DFT results

tetragonal CdSnO₂ in P4/nmm; SCAN; calculated band gap: 1.13 eV
rhombohedral Ge₇Si₃ in R3m, under biaxial strain of +3% in the (0001) plane, other dimensions fixed; PBE; calculated band gap: 0.00 eV
trigonal CdZnSSe in P3m1; GW (G0W0 from PBE); calculated band gap: 1.53 eV; vs measured: Cd0.5Zn0.5S0.5Se0.5 (wurtzite, P63mc): band gap 2.45 eV (film, 300 K, optical transmission)
SnS2 in Fd-3m; PBE+D3(BJ); calculated band gap: 1.04 eV; vs measured: SnS2 (P-3m1): band gap 2.28 eV (single crystal, XPS and inverse photoemission)
trigonal MgZnSe₂ in P3m1, (0001)-plane biaxial strain: +1.6%; GW (G0W0 from PBEsol); calculated band gap: 2.67 eV
monoclinic Hg₂SSe in Cm, (001)-plane biaxial strain: +1.2%; PBEsol; calculated band gap: 0.00 eV
trigonal In₂GaN₃ in P3̄m1, (101̄0)-plane biaxial strain: +2.25%; PBE0@PBE; calculated band gap: 1.96 eV
tetragonal BaSr₂Ti₃O₉ in P4/mmm; AM05; calculated band gap: 1.77 eV
bismuth tellurium iodide, nanosheet; HSE06; calculated band gap: 2.14 eV
triclinic SnSiGeO₆ in P1, (001)-plane biaxial strain: -4.5%; r2SCAN+rVV10; calculated band gap: 3.67 eV
tetragonal tin(IV) oxide in P4₂/nmc; HSE06; calculated band gap: 2.27 eV; vs measured: SnO2 (phase not stated): band gap 3.5 eV (approximate value, undoped n-type)
trigonal Cd₂AsCl in P3m1, (0001)-plane biaxial strain: +1.2%; B3PW91 (remark: doubtful: the run may have ended in a false, metastable or unconverged electronic or spin state); calculated band gap: 0.47 eV